[PBEsol] NbPd₃Ge₂ [P6₃/mmc, no. 194]: reflectance at 589 nm = 46.96 %, refractive index at 193 nm = 1.663, extinction coefficient at 193 nm = 2.145
[r2SCAN] NbAlMo₆ [P4/mmm, no. 123]: reflectance at 589 nm = 60.66 %, refractive index at 589 nm = 3.650, extinction coefficient at 589 nm = 3.936, refractive index at 193 nm = 1.022, extinction coefficient at 193 nm = 2.971
[r2SCAN] K₂MnFCl₄ [P4/mmm, no. 123]: reflectance at 589 nm = 11.02 %, refractive index at 589 nm = 1.853, extinction coefficient at 589 nm = 0.436, refractive index at 193 nm = 1.583, extinction coefficient at 193 nm = 0.149
[r2SCAN] Fe₅CoAl₂ [Pbam, no. 55], on the lattice of Fe5CoGa2: reflectance at 589 nm = 64.59 %, refractive index at 589 nm = 2.530, extinction coefficient at 589 nm = 4.015, refractive index at 193 nm = 1.590, extinction coefficient at 193 nm = 1.891
[PBEsol] NiAg₂Cu₃Sn₆ [P3m1, no. 156]: reflectance at 589 nm = 75.26 %, refractive index at 589 nm = 2.233, extinction coefficient at 589 nm = 5.064, refractive index at 193 nm = 0.787, extinction coefficient at 193 nm = 1.977
[PBEsol] AgCu2S2O10 [C2/m] (remark: doubtful: two programs disagree under PBEsol): reflectance at 589 nm = 10.47 %
[r2SCAN] L12 TiPt₃ [Pm3̄m, no. 221], -3% uniaxial strain along [110]: reflectance at 589 nm = 61.69 %, extinction coefficient at 589 nm = 3.913, refractive index at 193 nm = 1.239, extinction coefficient at 193 nm = 1.950
[PBEsol] K₂H₄CoSe₂O₁₀ [P1̄, no. 2]: reflectance at 589 nm = 10.65 %, refractive index at 589 nm = 1.961, extinction coefficient at 589 nm = 0.106, refractive index at 193 nm = 1.678, extinction coefficient at 193 nm = 0.464
[r2SCAN] TaCu [P4/mmm, no. 123]: reflectance at 589 nm = 51.41 %, refractive index at 589 nm = 2.351, extinction coefficient at 589 nm = 2.850, refractive index at 193 nm = 1.788, extinction coefficient at 193 nm = 1.996
[MS2] Ag₃GeS₄ [Pmn2₁, no. 31], +2% uniaxial strain along [001]: reflectance at 589 nm = 14.12 %, refractive index at 589 nm = 2.184, extinction coefficient at 589 nm = 0.183, refractive index at 193 nm = 2.206, extinction coefficient at 193 nm = 1.375
[HSE06+BSE] YbFCl [P4/nmm], at 12 GPa: reflectance at 589 nm = 10.21 %, refractive index at 589 nm = 1.939
[HSE06+BSE] gamma-Ge₃N₄, -0.8% biaxial strain in the (110) plane: reflectance at 589 nm = 19.22 %, refractive index at 589 nm = 2.561 [experimental value: unstrained Ge3N4 (Fd-3m): refractive index 2.4 (Brillouin scattering combined with laser ultrasonics)]
[r2SCAN] Ta2C [Pnma]: reflectance at 589 nm = 51.68 %, refractive index at 589 nm = 3.718, extinction coefficient at 589 nm = 2.919, refractive index at 193 nm = 2.104, extinction coefficient at 193 nm = 2.249
[WC] PbGeP₂ [I4̄2d, no. 122]: reflectance at 589 nm = 58.42 %, refractive index at 589 nm = 4.410, extinction coefficient at 589 nm = 3.627, refractive index at 193 nm = 0.932, extinction coefficient at 193 nm = 2.358
[BEEF-vdW] WC [P2₁3, no. 198]: reflectance at 589 nm = 53.80 %, refractive index at 589 nm = 3.191, extinction coefficient at 589 nm = 3.173, refractive index at 193 nm = 2.284, extinction coefficient at 193 nm = 3.147
[PBEsol] Cd₂ZnS₂Se [I4mm, no. 107]: reflectance at 589 nm = 33.33 %, refractive index at 589 nm = 3.713, extinction coefficient at 589 nm = 0.252, refractive index at 193 nm = 1.358, extinction coefficient at 193 nm = 2.004
[r2SCAN] CsCl-type PdIn, +1.2% biaxial strain in the (110) plane: reflectance at 589 nm = 45.66 %, refractive index at 589 nm = 1.795, extinction coefficient at 589 nm = 2.324, refractive index at 193 nm = 1.581, extinction coefficient at 193 nm = 2.202
[MS-B86bl] AuCu₂AsSe₄ [P4̄2m, no. 111]: reflectance at 589 nm = 41.73 %, refractive index at 589 nm = 2.495, extinction coefficient at 589 nm = 2.216, refractive index at 193 nm = 1.826, extinction coefficient at 193 nm = 1.997
[PBEsol] CuAsN2 [Fdd2], I-42d order: reflectance at 589 nm = 32.55 %, refractive index at 589 nm = 3.098, extinction coefficient at 589 nm = 1.256, refractive index at 193 nm = 2.269, extinction coefficient at 193 nm = 1.329
[PBEsol] CuAu-type CuInS₂, -0.5% uniaxial strain along [110]: reflectance at 589 nm = 26.52 %, refractive index at 589 nm = 2.851, extinction coefficient at 589 nm = 0.831, refractive index at 193 nm = 1.809, extinction coefficient at 193 nm = 1.784 [experimental value: unstrained CuInS2 (chalcopyrite, I-42d): refractive index 2.6]
[PBEsol] CrSi₂ [Fddd, no. 70], +3.38% shear strain between [010] and [100]: reflectance at 589 nm = 47.84 %, refractive index at 589 nm = 4.038, extinction coefficient at 589 nm = 2.364, refractive index at 193 nm = 2.087, extinction coefficient at 193 nm = 3.975 [experimental value: CrSi2 (P6222): refractive index 0.314 (at 112.7 nm, polycrystalline film, synchrotron ellipsometry)]
[PBEsol] HfSiCSn [Pmm2, no. 25]: reflectance at 589 nm = 43.93 %, refractive index at 589 nm = 2.761, extinction coefficient at 589 nm = 2.356, refractive index at 193 nm = 1.698, extinction coefficient at 193 nm = 2.123
[PBEsol] V2MoO8 [Cmm2] (remark: doubtful: two programs disagree under PBEsol): reflectance at 589 nm = 28.55 %, refractive index at 589 nm = 3.274, extinction coefficient at 193 nm = 1.651
[PBEsol] Ni₃Pb [Pm3̄m, no. 221], on the lattice of Pd3Pb (remark: doubtful): reflectance at 589 nm = 48.64 %, refractive index at 589 nm = 2.604, extinction coefficient at 589 nm = 2.700, refractive index at 193 nm = 0.925, extinction coefficient at 193 nm = 1.914
[r2SCAN] NbPdNi₂Si₄ [Pm, no. 6], on the lattice of HfPdNi2Si4: reflectance at 589 nm = 50.45 %, refractive index at 589 nm = 3.417, extinction coefficient at 589 nm = 2.842, refractive index at 193 nm = 1.986, extinction coefficient at 193 nm = 2.539
[vdW-DF-cx] V₃B₂ [P4/mbm, no. 127], +1.6% biaxial strain in the (001) plane: reflectance at 589 nm = 53.97 %, refractive index at 589 nm = 3.790, extinction coefficient at 589 nm = 3.161, refractive index at 193 nm = 1.443, extinction coefficient at 193 nm = 2.287
[r2SCAN] FeRhIr4 [Amm2]: reflectance at 589 nm = 71.60 %, refractive index at 589 nm = 3.287, extinction coefficient at 589 nm = 5.284, refractive index at 193 nm = 0.911, extinction coefficient at 193 nm = 2.263
[PBEsol] CuNiAgIn [Pmm2, no. 25]: reflectance at 589 nm = 62.26 %, extinction coefficient at 589 nm = 3.655, refractive index at 193 nm = 1.200, extinction coefficient at 193 nm = 1.854
[SCAN+rVV10] Cu₃AgIn₅ [I4̄m2, no. 119]: reflectance at 589 nm = 71.21 %, refractive index at 589 nm = 1.953, extinction coefficient at 589 nm = 4.291, refractive index at 193 nm = 0.665, extinction coefficient at 193 nm = 1.721
[PBEsol] BaZn₂As₂ [P3̄m1, no. 164], +2% biaxial strain in the (0001) plane: reflectance at 589 nm = 41.54 %, refractive index at 589 nm = 3.795, extinction coefficient at 589 nm = 1.724, refractive index at 193 nm = 0.975, extinction coefficient at 193 nm = 2.205
[r2SCAN] Li₈In [I4/mmm, no. 139]: reflectance at 589 nm = 81.84 %, refractive index at 589 nm = 0.629, extinction coefficient at 589 nm = 3.347, refractive index at 193 nm = 0.470, extinction coefficient at 193 nm = 1.140
[TPSS] PbRhO₃ [P6₃/mmc, no. 194]: reflectance at 589 nm = 24.14 %, refractive index at 589 nm = 2.666, extinction coefficient at 589 nm = 0.786, refractive index at 193 nm = 1.442, extinction coefficient at 193 nm = 2.208